Computed values

Ag2InGaTe4 (I-42m)
functional: B1WC
computed lowest direct bandgap: 0.667 eV
measured: AgGa0.5In0.5Te2 (alloy, I-42d): band gap 1.16 eV (film, 295 K, optical absorption edge)

Cd4Sn2S3Te3 (P3m1)
functional: PET-OMAD-S (machine-learned potential)
E_f: -0.36 eV/atom